Computed values

Task: estimate the GGA-PBEsol result for Lu2CuNaO4 [#119].
Answer: average volume per atom 12.3 Å³ per atom

Q: What does EAM (force field) give for Al2Ta [#180] (P = 16 GPa)?
A: The average volume per atom is 15.7 Å³ per atom.

Task: estimate the MACE-MPA-0+D3(BJ) (machine-learned potential) result for Al2Ga4P5As [#25] (P = 2 GPa).
Answer: average volume per atom 20.2 Å³ per atom

As measured, KF (Fm-3m) has a volume of 19.11 Å³/atom (diffraction).
Q: What does PET-OMAD-S (machine-learned potential) give for KF [Fm-3m]?
A: The average volume per atom is 18.7 Å³ per atom.

Task: estimate the GFN1-xTB (tight binding) result for SnSi4 [R-3m].
Answer: average volume per atom 23.7 Å³ per atom

Task: estimate the PET-OMat-S (machine-learned potential) result for Ti2ZnMnO6 [#146].
Answer: average volume per atom 11.0 Å³ per atom

In experiments on Al2Ga2Ca (I4/mmm), the volume is 20.16 Å³/atom (diffraction).
Q: What does GGA-PBEsol give for Al2Ga2Ca [#12]?
A: The average volume per atom is 20.4 Å³ per atom.

Task: estimate the GGA-PBEsol result for InAgPI [#160].
Answer: average volume per atom 23.8 Å³ per atom

Q: What does PBE+D3(BJ) give for TiSnS3Se [#156] (P = 6 GPa)?
A: The average volume per atom is 18.6 Å³ per atom.

Experiment gives unstrained BaSi2 (P6/mmm) a volume of 26.87 Å³/atom (diffraction).
Task: estimate the GGA-PBEsol result for BaSi2 [P6/mmm] (+1% uniaxial strain along [1-100]).
Answer: average volume per atom 24.4 Å³ per atom

Task: estimate the PET-OMAD-S (machine-learned potential) result for SnSiGe2 [#160].
Answer: average volume per atom 24.7 Å³ per atom

Q: What does r²SCAN give for K5LiS3 [P-62m]?
A: The average volume per atom is 31.4 Å³ per atom.

In the lab, TiNi (P21/m) shows a volume of 13.69 Å³/atom (diffraction).
Q: What does r²SCAN give for CsCl-type nitinol?
A: The average volume per atom is 13.4 Å³ per atom.

Q: What does r2SCAN+rVV10 give for InAlP2 [P-4m2] (-0.5% uniaxial strain along [001])?
A: The average volume per atom is 22.7 Å³ per atom.

In experiments on TiO2 (P42/mnm), the volume is 10.41 Å³/atom (diffraction).
Task: estimate the revPBE result for titanium dioxide [#154].
Answer: average volume per atom 20.3 Å³ per atom

Q: What does PET-OMat-S (machine-learned potential) give for Ge2Si3C3Sn2 [#160] (under biaxial strain of +2% in the (0001) plane)?
A: The average volume per atom is 17.6 Å³ per atom.

Task: estimate the EAM (force field) result for L10 PtPd.
Answer: average volume per atom 14.7 Å³ per atom

Q: What does MACE-MPA-0 (machine-learned potential) give for ZrHf3C3N [#47]?
A: The average volume per atom is 12.4 Å³ per atom.

Task: estimate the SevenNet-0 (machine-learned potential) result for BaCaHf2O6 [Fm-3m].
Answer: average volume per atom 14.3 Å³ per atom

Task: estimate the MACE-MPA-0 (machine-learned potential) result for Sc3In2N5 [I4/mmm] (+1.5% biaxial strain in the (110) plane).
Answer: average volume per atom 12.4 Å³ per atom

Task: estimate the PET-OMat-S (machine-learned potential) result for CuRu [#65].
Answer: average volume per atom 13.3 Å³ per atom

Task: estimate the PET-MAD-S 1.6 (machine-learned potential) result for Zn2ScKF8 [#8].
Answer: average volume per atom 13.3 Å³ per atom

Task: estimate the r²SCAN result for NbV2N3 [#174].
Answer: average volume per atom 10.1 Å³ per atom

As measured, unstrained H3Cu2O3Cl (R-3m) has a volume of 10.50 Å³/atom (diffraction).
Q: What does MACE-MPA-0 (machine-learned potential) give for H3Cu2O3Cl [#166] (under biaxial strain of +0.8% in the (10-10) plane)?
A: The average volume per atom is 11.2 Å³ per atom.